Crystal; Space group; System; Method; Remark; Result; lab value
RbAuCl4; C2/c; S substituting for Cl (4-fold site), 1 in 24; HSE06 hybrid DFT; -; "calculated widest gap near the Fermi level 2.150 eV; calculated gap between filled and empty levels 2.150 eV; net spin moment of the cell 1 μB; largest spin moment on one atom 0.618 μB"; undoped RbAuCl4 (layered ABX4 type, monoclinic, C2/c): optical gap 2.37 eV (powder absorption spectroscopy)
Pb4SnSe2Te3; #44; neutral Se vacancy (V_Se) (site 1 of 2), 30-atom simulation cell; HSE06 hybrid DFT; -; "calculated widest gap near the Fermi level 0.458 eV; calculated gap between filled and empty levels 0.458 eV"; -
beta-K2SO4-type Ba2SiO4; -; Ca-for-Ba substitution (Ca_Ba) (7-fold site), site fraction 1/8; HSE06 hybrid DFT; -; "calculated widest gap near the Fermi level 6.421 eV; calculated gap between filled and empty levels 6.421 eV"; -
Si2N2O; Cmc21; Sn substituting for Si, 1 in 16; evGW@r2SCAN; -; "calculated widest gap near the Fermi level 7.112 eV; calculated gap between filled and empty levels 7.112 eV"; -
Cd4Se3Te; #6; -; evGW@r2SCAN; -; "calculated widest gap near the Fermi level 1.169 eV; calculated gap between filled and empty levels 1.169 eV"; -
Ga4P3As; #9; Si-for-P substitution (Si_P) (site 1 of 3), site fraction 1/12; DFT (PBEsol); -; "calculated widest gap near the Fermi level 0.724 eV; calculated gap between filled and empty levels 0.000 eV"; GaP0.75As0.25 (alloy, F-43m): band gap 2.12 eV (300 K, indirect, single-crystal epitaxial film, optical measurement)
Y2MnSe4; #141; Ga-for-Mn substitution (Ga_Mn), site fraction 1/4; HSE06 hybrid DFT; doubtful: the moment doesn't fit the electron count, so bands are partly filled on this k-mesh; "calculated widest gap near the Fermi level 0.813 eV; calculated gap between filled and empty levels 0.000 eV; net spin moment of the cell 14.5 μB; largest spin moment on one atom 4.516 μB"; -
CsNaTiO3; #63; -; DFT (PBEsol); -; "calculated widest gap near the Fermi level 3.456 eV; calculated gap between filled and empty levels 3.456 eV"; -
CdSnGeO5; C2/c; neutral Sn vacancy, 32-atom cell; DFT (PBEsol); -; "calculated widest gap near the Fermi level 0.904 eV; calculated gap between filled and empty levels 0.000 eV"; -
wolframite-type ScNbO4; P2/c; Te substituting for Nb, 1 in 4; DFT (PBEsol); doubtful: the moment doesn't fit the electron count, so bands are partly filled on this k-mesh; "calculated widest gap near the Fermi level 2.025 eV; calculated gap between filled and empty levels 0.000 eV"; undoped ScNbO4 (monoclinic wolframite-type, P2/c): band gap 4.8 eV (powder, UV-vis diffuse reflectance)
Sr2CdAs2; #36; -; DFT (PBEsol); -; "calculated widest gap near the Fermi level 0.557 eV; calculated gap between filled and empty levels 0.557 eV"; -
HCrO2; #9; neutral O interstitial (O_i), 32-atom simulation cell; r2SCAN meta-GGA; -; "calculated widest gap near the Fermi level 2.147 eV; calculated gap between filled and empty levels 2.147 eV"; HCrO2 (phase not stated): optical gap 3.0 eV (n-type inner layer of passive film on Cr, pH 8.5 buffer, photocurrent spectroscopy)
MgCd3Te4; #8; Al-for-Cd substitution (Al_Cd) (site 2 of 3), site fraction 1/12; DFT (PBEsol); -; "calculated widest gap near the Fermi level 0.949 eV; calculated gap between filled and empty levels 0.000 eV"; -
1T-HfS2; -; Bi-for-S substitution (Bi_S), site fraction 1/18; HSE06+D3(BJ); -; "calculated widest gap near the Fermi level 0.253 eV; calculated gap between filled and empty levels 0.000 eV"; undoped HfS2 (P-3m1): band gap 1.7 eV
CrF5; C2/c; -; HISS; doubtful; calculated widest gap near the Fermi level 3.362 eV; -
Mg2CdHgTe4; I-4; -; WC; -; "calculated widest gap near the Fermi level 1.158 eV; calculated gap between filled and empty levels 1.158 eV"; -
Cd8S2Se5Te; Cm; neutral Te-on-Se antisite (site 5 of 5), 32-atom cell; HSE06 hybrid DFT; -; "calculated widest gap near the Fermi level 1.222 eV; calculated gap between filled and empty levels 1.222 eV"; -
KC2N2I; #12; -; DFT-LDA; -; "calculated widest gap near the Fermi level 4.472 eV; calculated gap between filled and empty levels 4.472 eV"; -
HP3-SiS2; -; Li-for-Si substitution (Li_Si), site fraction 1/8; HSE06 hybrid DFT; doubtful; calculated widest gap near the Fermi level 1.727 eV; -
SrBeAsH; #129; -; LAK; -; "calculated widest gap near the Fermi level 1.663 eV; calculated gap between filled and empty levels 1.663 eV"; -
InGa2TeSe2; #156; Bi-for-Te substitution (Bi_Te) (site 2 of 2), site fraction 1/8; r2SCAN+D3(BJ); doubtful: the moment doesn't fit the electron count, so bands are partly filled on this k-mesh; "calculated widest gap near the Fermi level 0.201 eV; calculated gap between filled and empty levels 0.000 eV"; -
Mg3Cd3S2Se4; #8; neutral Se vacancy (V_Se) (site 4 of 4), 36-atom simulation cell; DFT (PBEsol); -; "calculated widest gap near the Fermi level 1.615 eV; calculated gap between filled and empty levels 1.615 eV"; -
GaNbO4; #12; Sn-for-Ga substitution (Sn_Ga), site fraction 1/6; DFT (PBEsol); -; "calculated widest gap near the Fermi level 3.475 eV; calculated gap between filled and empty levels 0.094 eV"; -
zinc-blende MgSe; F-43m; Mo substituting for Mg, 1 in 27; HSE06 hybrid DFT; doubtful: a hybrid seldom loses a moment, so this one has probably kept a false state from its start; "calculated widest gap near the Fermi level 2.096 eV; net spin moment of the cell 0.000 μB; largest spin moment on one atom 0.000 μB"; undoped MgSe (zinc blende, F-43m): band gap 4.05 eV (300 K)
SiN2; Pa-3; Cd substituting for Si, 1 in 16; HSE06 hybrid DFT; -; "calculated widest gap near the Fermi level 4.699 eV; calculated gap between filled and empty levels 1.028 eV; net spin moment of the cell 2 μB; largest spin moment on one atom 0.258 μB"; -
InGa5TeSe5; -; neutral Ga vacancy (V_Ga) (site 4 of 5) in a sheet, 36-atom simulation cell; HISS; -; "calculated widest gap near the Fermi level 1.982 eV; net spin moment of the cell 1 μB; largest spin moment on one atom 0.361 μB"; -
K2TeBr6; #14; Cl-for-Br substitution (Cl_Br) (site 1 of 3), x_Cl = 4.17%; HSE06 hybrid DFT; -; "calculated widest gap near the Fermi level 3.090 eV; calculated gap between filled and empty levels 3.090 eV"; undoped K2TeBr6 (P21/c): optical gap 2.17 eV (optical)
GaAl3As4; #8; -; MGGAC; -; "calculated widest gap near the Fermi level 2.257 eV; calculated gap between filled and empty levels 2.257 eV"; Ga0.25Al0.75As (alloy, F-43m): band gap 2.0 eV (300 K, indirect, Schottky barrier photoresponse)
Sb2Se2Te; #160; Bi-for-Sb substitution (Bi_Sb) (next to 6 Se), site fraction 1/14; r2SCAN+D3(BJ); -; "calculated widest gap near the Fermi level 0.530 eV; calculated gap between filled and empty levels 0.530 eV"; -
Ac2MnO2Se2; #2; neutral Se vacancy (V_Se), 28-atom simulation cell; RS-DDH; -; "calculated widest gap near the Fermi level 1.313 eV; calculated gap between filled and empty levels 1.253 eV; net spin moment of the cell 0.000 μB; largest spin moment on one atom 4.219 μB"; -
KFeCr2O8; C2/m; neutral Cr vacancy, 36-atom cell; DFT (PBEsol); not the ground state; "calculated widest gap near the Fermi level 0.320 eV; calculated gap between filled and empty levels 0.320 eV"; -
stannite Cu2CdSnSe4; #121; P-for-Cu substitution (P_Cu), x_P = 12.5%; HSE06 hybrid DFT; -; "calculated widest gap near the Fermi level 0.439 eV; calculated gap between filled and empty levels 0.439 eV"; undoped Cu2CdSnSe4 (stannite, I-42m): band gap 0.9 eV (298 K)